Simulation summary

Crystal & Symmetry & System & experiment & Functional & Remark & Result \\
\hline
SnGe$_5$N$_8$ & Pm, #6 & - & - & DFT-LDA & - & formation energy -0.36 eV per atom \\
RbAg$_2$RhF$_6$ & R$\bar{3}$, #148 & - & - & DFT-LDA & - & volume 15.1 Å³ per atom \\
Al$_3$TaO$_7$ & C222$_1$, #20 & - & - & hybrid DFT (HSE06) & - & calculated band gap 4.46 eV \\
Ti$_2$PtS$_4$Se$_2$ & P3m1, #156 & - & - & rVV10 & without LO-TO splitting & highest zone-center phonon 339 cm⁻¹ \\
Zr$_3$S$_5$Se & R3, #146 & - & - & r²SCANh & - & calculated band gap 1.63 eV \\
MgLaSn2 & P4/mmm & - & - & DFT (r2SCAN) & - & lowest optical phonon at the zone centre (negative if imaginary) 61.42 cm⁻¹ \\
B2 ruthenium monoaluminide & Pm$\bar{3}$m, #221 & -3.6% uniaxial strain parallel to [001] & unstrained RuAl (Pm-3m): volume = 13.39 Å³/atom (diffraction) & rev-vdW-DF2 & - & volume 13.2 Å³ per atom \\
BaHBrCl & Pm, #6 & - & - & r²SCAN+D4 & doubtful & hole mass (harmonic mean over directions) 1.118 m_e \\
Ti$_3$Cu$_4$ & I4/mmm, #139 & -1% equibiaxial strain in (001) & - & DFT (PBEsol) & - & magnetic moment 0.05 μB per atom \\
ZrSiC$_2$ & P3m1, #156 & under 2.5 GPa & - & DFT (r2SCAN) & - & lattice constant a 3.361 Å; lattice constant c 5.384 Å; density 4.517 g/cm³; mean distance to the nearest neighbour 1.946 Å; shortest distance from Si to its first shell of neighbours 1.845 Å; longest distance from Si to its first shell of neighbours 2.005 Å \\
CdHg3ZnTe5 & R3m & - & - & SOGGA11 & - & volume 37.1 Å³ per atom \\
Nb3NiMo4 & P4/mmm & - & - & hybrid DFT (HSE06) & - & volume 15.6 Å³ per atom \\
Li$_5$PTe & P4/mmm, #123 & - & - & hybrid DFT (HSE06) & doubtful: it includes the strain energy of another functional's geometry & formation energy -0.86 eV per atom \\
Ga$_3$AsSb$_2$ & Cmc2$_1$, #36 & - & - & DFT (r2SCAN) & - & lowest optical phonon at the zone centre (negative if imaginary) 44.79 cm⁻¹; mean lattice thermal conductivity at 300 K 18.58 W/(m K); mean lattice thermal conductivity at 300 K with a single isotope of each element 18.90 W/(m K) \\
CsScTe2 & R-3m & - & - & PET-MAD-S 1.6 (machine-learned potential) & - & formation energy -1.51 eV per atom \\
Mg2Hg2ZnS5 & R3m & - & - & PET-OMat-S (machine-learned potential) & - & shear modulus (Hill average) 19.75 GPa; Young's modulus (Hill average) 52.88 GPa; elastic constant C11 85.57 GPa; elastic constant C12 41.55 GPa; elastic constant C13 35.51 GPa; elastic constant C33 95.23 GPa \\
Na$_2$Be$_2$PAs & P$\bar{6}$m2, #187 & - & - & PET-OMat-S (machine-learned potential) & - & bulk modulus 48 GPa \\
Cs$_3$Au$_2$Br & Immm, #71 & - & - & DFT (PBEsol) & - & formation energy -0.71 eV per atom \\
ReInAl2 & I4/mmm & - & - & SevenNet-0 (machine-learned potential) & - & formation energy 0.07 eV per atom \\
LiVF$_6$ & C2/m, #12 & -1.2% uniaxial strain parallel to [001] & - & DFT (r2SCAN) & - & energy relative to the unstrained cell 0.172 meV/atom; uniaxial stress, positive in tension -0.366 GPa \\
Pd$_6$Te$_3$Se & R3, #146 & - & - & PET-OMat-S (machine-learned potential) & - & formation energy -0.37 eV per atom \\
Li$_2$TlGaS$_4$ & I$\bar{4}$, #82 & - & - & DFT (r2SCAN) & without LO-TO splitting & highest zone-center phonon 394 cm⁻¹ \\
Al$_2$Se$_2$Te & Immm, #71 & - & - & WC & - & volume 23.6 Å³ per atom \\
BiInK₂I₆ & R3 & - & - & DFT (PBEsol) & - & hole mass (harmonic mean over directions) 0.163 m_e; shear modulus (Hill average) 4.20 GPa; Young's modulus (Hill average) 11.42 GPa; elastic constant C11 19.95 GPa; elastic constant C12 12.31 GPa; elastic constant C13 11.51 GPa \\
Hf$_3$TiP$_4$ & P3m1, #156 & - & - & DFT (r2SCAN) & - & lowest optical phonon at the zone centre (negative if imaginary) 87.57 cm⁻¹ \\
chalcopyrite silver indium disulfide & I$\bar{4}$2d, #122 & -4.5% biaxial (001) strain at constant perpendicular cell length & - & DFT (r2SCAN) & - & energy relative to the unstrained cell 44.22 meV/atom; mean in-plane stress, positive in tension -7.026 GPa \\
arsenic mononitride & Cm, #8 & - & - & rev-vdW-DF2 & - & lattice constant a 6.234 Å; lattice constant b 3.592 Å; density 3.075 g/cm³; mean distance to the nearest neighbour 1.800 Å; β of the conventional cell 109.4 ° \\
CdSnZn$_2$Te$_4$ & I$\bar{4}$, #82 & - & - & DFT (r2SCAN) & - & electron effective mass 0.23 electron masses \\
ScAs$_3$Se$_6$ & R3m, #160 & cell parameters taken from ScSb$_3$Se$_6$ & - & HSE06+D3(BJ) & - & calculated smallest direct gap 1.100 eV \\
LaLuCu$_2$O$_2$Te$_2$ & P4mm, #99 & - & - & hybrid DFT (HSE06) & - & calculated band gap 1.94 eV \\
Ge$_2$SiC & P$\bar{4}$m2, #115 & - & - & TPSS & - & density of states within about 0.2 eV of the Fermi level 0.064 states/eV per atom \\
CsLiS & P$\bar{6}$m2, #187 & - & - & MACE-MPA-0 (machine-learned potential) & - & formation energy -1.11 eV per atom \\